Formula; Symmetry; expt.; Functional; Bulk modulus [GPa]
beta-NaFeO2-type ZnGeN2; -; -; r²SCAN+rVV10; 190
rock-salt ZnO; No. 225; bulk modulus 191 GPa (powder, 300 K, X-ray P-V-T Birch-Murnaghan fit); r²SCAN+rVV10; 199
LaMg6Ga2; No. 123; -; r²SCAN; 49
Ba6SbP3; P21/m; -; r²SCAN+rVV10; 30
LaMg6Ge2; No. 12; -; r²SCAN; 47
SnGe7; No. 215; -; r²SCAN; 65
ScTi4N5; No. 12; -; r²SCAN; 275
SiTe; No. 160; -; r²SCAN+rVV10; 42
MgBe2Te3; No. 9; -; r²SCAN; 50
NiAs-type TiSb; P63/mmc; -; r²SCAN; 94
RbY(SeO3)2; No. 62; -; r²SCAN; 29
YMgIn2; No. 121; -; r²SCAN; 55
FeCo4Ni7; No. 2; -; r²SCAN; 215
AlAsO4; P3121; bulk modulus 36 GPa (low-quartz type, single crystal, single-crystal X-ray diffraction in diamond-anvil cell); r²SCAN+rVV10; 38
zinc-blende InAs; F-43m; bulk modulus 57.9 GPa (zincblende); r²SCAN; 57
Y2CuAl3; No. 8; -; r²SCAN; 82